| Compound | Space group | Case | lab value | Method | Remark | Result |
|---|---|---|---|---|---|---|
| CoCaLi2F7 | Ima2 | - | - | r2SCAN | - | net spin moment 0.00 μB/atom |
| TiZrMn2O6 | R3 | under biaxial strain of +1.5% in the (0001) plane | - | PBE | - | maximum spin magnetic moment on a single atom 4.713 μ_B |
| ZrI4 | P2/c | - | - | rev-vdW-DF2 | - | mh* (harmonic average over directions) 0.612 m₀ |
| A15 PtV3 | Pm-3n | under uniaxial strain of +1% in the [001] direction | - | PBE | - | DOS within ~0.2 eV of EF 1.397 states/eV per atom; E_strain 1.402 meV per atom; uniaxial tensile stress (negative in compression) 3.334 GPa |
| SiO2 (silicon dioxide) | P3_121 | - | volume = 12.57 Å³/atom (diffraction) | rigid-ion Morse (force field) | - | atomic volume 12.7 Å³ per atom |
| zinc-blende SiGe | - | - | - | r2SCAN | doubtful: it includes the strain energy of another functional's geometry | formation enthalpy 0.02 eV atom⁻¹ |
| AuScGe | P6_3mc | - | - | LDA (VWN) | doubtful: the average over energy may be far from the value at the Fermi level itself, and can even change the other way | DOS within ~0.2 eV of EF 0.327 states/eV per atom |
| AlGa5P6 | P3m1 | under uniaxial strain of -0.5% in the [1-100] direction | - | GFN1-xTB (tight binding) | - | E_strain 0.179 meV per atom; uniaxial tensile stress (negative in compression) -0.521 GPa |
| rock-salt barium sulphide | - | under an applied pressure of 3 GPa | BaS (Fm-3m) at ambient pressure: volume = 32.58 Å³/atom (diffraction) | PBE | - | atomic volume 32.0 Å³ per atom |
| C (carbon) | Ia-3 | under biaxial strain of -2.4% in the (110) plane | unstrained C (diamond, Fd-3m): hole mass = 0.75 m_e (Hall effective mass) | PBEsol | - | mh* (harmonic average over directions) 0.486 m₀; E_strain 24.81 meV per atom; mean in-plane normal stress in the tension-positive convention -31.19 GPa |
| AlInPAs | Pmm2 | under biaxial strain of -1.2% in the (001) plane | - | PBE | - | unit-cell parameter a 4.060 Å; b lattice parameter 4.088 Å; lattice parameter c 5.920 Å; ρ 4.187 g/cm³; average nearest-neighbor distance 2.466 Å; shortest P–X distance (X in the first shell) 2.411 Å |
| InAu3O2 | Pmma | +2.25% uniaxial strain along [001], other dimensions held | - | PET-OMat-S (machine-learned potential) | - | E_strain 2.184 meV per atom; uniaxial tensile stress (negative in compression) 1.526 GPa |
| SnMo2TiSe8 | C2/m | under uniaxial strain of -3% in the [001] direction | - | PBEsol | - | unit-cell parameter a 11.88 Å; b lattice parameter 6.752 Å; lattice parameter c 7.524 Å; ρ 6.258 g/cm³; average nearest-neighbor distance 2.542 Å; shortest Sn–X distance (X in the first shell) 2.726 Å |
| CuV2O6 (copper metavanadate) | C2/m | - | - | PBE | - | formation enthalpy -1.93 eV atom⁻¹ |
| CdSnSeTe | - | nanosheet | - | PBE | doubtful | electron affinity (EA) 3.78 eV |
| V4NbTa | F-43m | cell parameters taken from TaNbCr4 | - | r2SCAN | - | DOS within ~0.2 eV of EF 1.308 states/eV per atom |
| RuZrSr3O7 | I4mm | - | - | r2SCAN | - | net spin moment 0.18 μB/atom |
| B2 PdMn | Pm-3m | under biaxial strain of +0.5% in the (001) plane | unstrained PdMn (P4/mmm): band gap = 0 eV (metallic, no gap) | SCAN | - | calculated band gap 0.00 eV |
| AlGaN2 | P3m1 | +1.5% (11-20) biaxial strain, out-of-plane dimension fixed | - | LDA | - | mh* (harmonic average over directions) 0.623 m₀; E_strain 7.245 meV per atom; mean in-plane normal stress in the tension-positive convention 7.001 GPa |
| cubic cadmium telluride | - | under biaxial strain of +1.2% in the (001) plane | - | PBE | - | E_strain 1.041 meV per atom; mean in-plane normal stress in the tension-positive convention 0.438 GPa |
| Tl8C4Te2SeS | R3m | +2% (11-20) biaxial strain, out-of-plane dimension fixed | - | PET-OMat-S+D3(BJ) (machine-learned potential) | - | E_strain 7.173 meV per atom; mean in-plane normal stress in the tension-positive convention 2.145 GPa |
| GaInSc2O6 | R3 | - | - | MACE-MPA-0+D3(BJ) (machine-learned potential) | - | Voigt–Reuss–Hill shear modulus 73.53 GPa; Young's modulus E in the Hill approximation 192.7 GPa; elastic modulus C11 291.7 GPa; elastic modulus C12 139.0 GPa; elastic modulus C13 108.6 GPa; elastic modulus C33 240.2 GPa |
| Li3PS4 (lithium orthothiophosphate) | I-42m | uniaxial ε_[110] = +2%, ε⊥ = 0 | - | PBEsol | doubtful | mh* (harmonic average over directions) 1.287 m₀ |
| PbHfSr2O6 | Amm2 | - | - | GW (G₀W₀@PBE) | - | calculated direct gap Eg,dir 2.275 eV |